Simulation summary

* Cr3Se4 [C2/m], (001) surface, 16.8 Å film: DFT-LDA calculated energy gap 0.00 eV
* K2AgP [Cmcm]: PW91 calculated energy gap 1.27 eV
* ordered Ge1.5Si1.5N4 [Pm]: DFT-LDA calculated energy gap 3.45 eV
* LuAlO3 [R3c]: HSE06@PBE calculated energy gap 6.98 eV
* CdI2-type GeI2: GGA-PBE calculated energy gap 1.94 eV [experimental value: band gap = 2.59 eV (optical measurement)]
* InGaSb2 [P3m1], (11-20) surface, 8.9 Å film: LAK calculated energy gap 1.18 eV [experimental value: bulk Ga0.5In0.5Sb (alloy, F-43m): band gap = 0.34 eV]
* SiO2, slab model of the (001) surface, about 9 Å thick: GGA-PBEsol calculated energy gap 3.62 eV
* BaSrSbVO6 [Pm]: GGA-PBEsol calculated energy gap 0.00 eV
* Cd4ZnSeS4 [Cm]: HSE06@PBE calculated energy gap 1.94 eV
* Cd2HgS2Se [P3m1], (11-20) surface, 6.4 Å film: RPBE calculated energy gap 1.65 eV
* In5GaP6 [P31m]: HSE06@PBE calculated energy gap 1.25 eV
* Ca4SbAsSe [P3m1]: HSE06@PBE calculated energy gap 1.78 eV